DFT results

CuTaO₃ (#167) / PBEsol (remark: doubtful) / hole mass (harmonic mean over directions) 2.528 m_e
TaTiO4 (P21/c) / MACE-MPA-0 (machine-learned potential) / lowest optical phonon at the zone centre (negative if imaginary) -114.8 cm⁻¹
ordered Hf₀.₅Zr₀.₅Se₀.₇₅S₁.₂₅, two-dimensional structure / PBE / mean electron effective mass 0.41 m_e
LiBiTi₂O₆ (#123) / HSE06 / calculated smallest direct gap 3.831 eV
gray As (R-3m) / LDA / volume 21 Å³/atom; vs measured: volume 21.52 Å³/atom (299 K, diffraction)
cubic lanthanum aluminate (#221), uniaxial strain ∥ [110]: -1% / PBE / lowest optical phonon at the zone centre (negative if imaginary) 134.6 cm⁻¹
pyrite-type tin dioxide, biaxially strained by -2% in the (111) plane / PBEsol (remark: doubtful) / hole mass (harmonic mean over directions) 2.629 m_e
Hf₂ZrSiO₈ (#119) / PBEsol / lattice constant a 6.723 Å / lattice constant c 6.382 Å / density 6.957 g/cm³ / mean distance to the nearest neighbour 1.842 Å / shortest distance from O to its first shell of neighbours 1.656 Å
ice VIII (water), biaxially strained by +1% in the (001) plane / HSE06@PBE / calculated band gap 7.2 eV; vs measured: unstrained H2O (ice, P63/mmc): optical gap 7.4 eV (ultraviolet absorption edge)
tungsten disulfide (#194), biaxially strained by +1.5% in the (0001) plane / GFN1-xTB (tight binding) / calculated smallest direct gap 1.907 eV; vs measured: unstrained WS2 (P63/mmc): smallest direct gap 1.97 eV (spectroscopic ellipsometry)
ScBN₂ (#123) / PBE / mean Fermi velocity 4.610 10⁵ m/s / shear modulus (Hill average) 122.9 GPa / Young's modulus (Hill average) 306.0 GPa / elastic constant C11 432.5 GPa / elastic constant C12 41.78 GPa / elastic constant C13 131.9 GPa
GeZr2TiO8 (C2/m), on the lattice of HfZr2TiO8 / PBEsol / hole mass (harmonic mean over directions) 1.952 m_e